According to HSE, Co2PtNiSi2 (space group P-4m2) has an atomic volume of 12.6 Å³/atom.
According to OFR2, CdScGaSe2Te2 (space group C2) has an atomic volume of 30.9 Å³/atom.
According to N12, AuCu3O2 (space group P2) has an atomic volume of 13.9 Å³/atom.
At the r2SCAN+D4 level, LaInF6 (space group Fm-3m) (ε_biax = +2% in the (001) plane) shows an atomic volume of 22.1 Å³/atom.
At the LDA level, LaInAlSn (space group Pmmm) shows an atomic volume of 24.1 Å³/atom.
At the PET-MAD-S 1.6 (machine-learned potential) level, YPt2Sn (space group Fm-3m) shows an atomic volume of 19.6 Å³/atom.
According to HSE, Mo4ZnInC2 (space group P-6m2) has an atomic volume of 13.7 Å³/atom.
At the GGA-PBEsol level, ordered Mg0.6Hg0.4O (space group C2/m) shows an atomic volume of 11.4 Å³/atom.
At the GGA-PBEsol level, AgCu2PSe4 (space group I-42m) shows an atomic volume of 21.2 Å³/atom.
At the rev-vdW-DF2 level, Sb4Se3 (space group R-3m) shows an atomic volume of 29.2 Å³/atom.
At the MACE-MPA-0 (machine-learned potential) level, BaSr2CaPt (space group P4/mmm) shows an atomic volume of 43.6 Å³/atom.
At the r²SCAN level, Ag2CdGeS4 (space group I-42m) shows an atomic volume of 23.0 Å³/atom.
At the GGA-PBEsol level, PbMg3SeTe3 (space group Pmm2) shows an atomic volume of 34.5 Å³/atom.
According to LDA, ZrIn3 (space group I4/mmm) (-1.2% biaxial strain in the (001) plane) has an atomic volume of 20.6 Å³/atom.
According to LDA, Hg2InAlI4 (space group P1) (+0.75% biaxial strain in the (001) plane) has an atomic volume of 34.9 Å³/atom.
According to r²SCAN, Rb2PtO2 (space group Immm) has an atomic volume of 18.2 Å³/atom.
At the r²SCAN level, Al4SnAs2Se (space group I-42m) (remark: doubtful: two programs disagree under PBEsol) shows an atomic volume of 24.8 Å³/atom.
At the LDA level, Ga2In2AsSb3 (space group R3m) shows an atomic volume of 29.4 Å³/atom.
According to HSE, CaAg2Te2 (space group P-3m1) has an atomic volume of 27.8 Å³/atom.
According to Stillinger-Weber (force field), Hg6Se4TeS (space group Cm) has an atomic volume of 28.5 Å³/atom.
According to GFN1-xTB (tight binding), B1 PbSe has an atomic volume of 26.0 Å³/atom. Experiment gives PbSe (Fm-3m) a volume of 28.71 Å³/atom (diffraction).
At the r²SCAN level, ZrAuIn (space group P63/mmc) shows an atomic volume of 20.4 Å³/atom.
According to BLYP, TaNbAsP (space group Pc) (ε_biax = +1.5% in the (010) plane) has an atomic volume of 18.2 Å³/atom.
According to r2SCAN+D3(BJ), ordered InSe0.5S0.5 (space group Cm) (-2% uniaxial deformation along [010]) has an atomic volume of 25.4 Å³/atom.